Simulation summary

YMnIrSi2 (space group I-4m2)
functional: r2SCAN meta-GGA
maximum spin moment within an atomic sphere: 3.23 μB

Sr2Ca6La (space group P-6m2)
functional: r2SCAN meta-GGA
maximum spin moment within an atomic sphere: 0.19 μB

Bi2MnTe4 (space group C2/m)
functional: r2SCAN+rVV10
maximum spin moment within an atomic sphere: 4.43 μB
measured: Bi2MnTe4 (R-3m): ordered moment 4.04 μB (for Mn, 10 K, neutron powder diffraction)

Cr2Rh9Zn (space group P4/mmm)
functional: r2SCAN meta-GGA
maximum spin moment within an atomic sphere: 2.63 μB